Computed values

Calculations on tetragonal Ag₂InBS₄ (space group I4̄) with optPBE-vdW yield a heat of formation of -0.43 eV atom⁻¹.

Calculations on Cu6Pd2Sn3Sb (space group Pmm2) with LDA (remark: doubtful: it includes the strain energy of another functional's geometry) yield a heat of formation of -0.01 eV atom⁻¹.

With HSE06+D3, we obtain for OsCl4 (space group Cmmm) (+1% biaxial strain in the (001) plane) a magnetic moment of 0.00 μB/atom.

With r2SCAN, we obtain for orthorhombic PdAl (space group Cmcm) (keeping the AuAl lattice) an average nearest-neighbor distance of 2.608 Å and a mean distance d_avg of the 11 nearest atoms from the Pd site of 2.843 Å.

Calculations on stannite Cu₂HgGeS₄ (under uniaxial strain of +1% in the [100] direction) with HSE06 yield a unit-cell edge length c of 10.56 Å, a crystallographic density D_x of 5.425 g/cc, an average nearest-neighbor distance of 2.304 Å, a smallest first-neighbour distance of copper of 2.330 Å, a longest Cu bond length in the first coordination shell of 2.331 Å and an average strain perpendicular to the loading direction of -0.393 %. In experiments on unstrained Cu2HgGeS4 (I-42m), a = 5.487, c = 10.542 Å (diffraction). In experiments on unstrained Cu2HgGeS4 (low-temperature tetragonal, I-42m), the density is 5.5339 g/cm³ (calculated from X-ray cell).

Calculations on trigonal La₂Al₂Pb₃Ge (space group P3m1) (under uniaxial strain of -1.6% in the [112̄0] direction) with HSE06 yield a calculated band gap of 0.00 eV.

With SevenNet-l3i5 (machine-learned potential), we obtain for NiAu (space group R-3m) a heat of formation of 0.18 eV atom⁻¹.

Calculations on orthorhombic IrCuAl₂ (space group Cmme) (under uniaxial strain of -0.8% in the [010] direction) with HSE06 yield an electronic DOS in a window of about ±0.2 eV centered on the Fermi energy of 0.051 states/eV per atom, a strain energy of 0.856 meV atom⁻¹ and a σ_uniaxial (tensile > 0) of -2.561 GPa.

With BLYP, we obtain for tetragonal Sr₂IrPtSi₂ (space group P4̄m2) a heat of formation of -0.75 eV atom⁻¹.

Calculations on Ag7Cu3 (space group C2/m) with MACE-MPA-0 (machine-learned potential) yield a lowest q = 0 optical phonon frequency ν_opt (minus sign if imaginary) of 40.55 1/cm.

Calculations on CdZnSSe (space group P63mc) (+2% biaxial strain in the (10-10) plane, other dimensions held) with PBEsol yield a calculated band gap of 0.92 eV. Experiment gives Cd0.5Zn0.5S0.5Se0.5 (wurtzite, P63mc) a band gap of 2.45 eV (film, 300 K, optical transmission).

With rVV10, we obtain for triclinic C₇H₃ClN₂O₂ (space group P1̄) (remark: doubtful) an electron effective mass m* of 7.43 m_0.

Calculations on rhombohedral MgCdPt₃Si (space group R3m) with r²SCAN+D3(BJ) yield a volume of 16.0 Å³/atom.

With PBEsol, we obtain for rhombohedral Fe₄CoAl₂ (space group R3̄m) (under an applied pressure of 2 GPa) a volume of 11.1 Å³/atom.

Calculations on monoclinic SeTe (space group C2/m) (+2% (001) biaxial strain) with optPBE-vdW yield a volume of 32.4 Å³/atom.

Calculations on Na2BePbP2 (space group P3m1) (-1% biaxial strain in the (0001) plane) with B1WC yield a volume of 21.2 Å³/atom.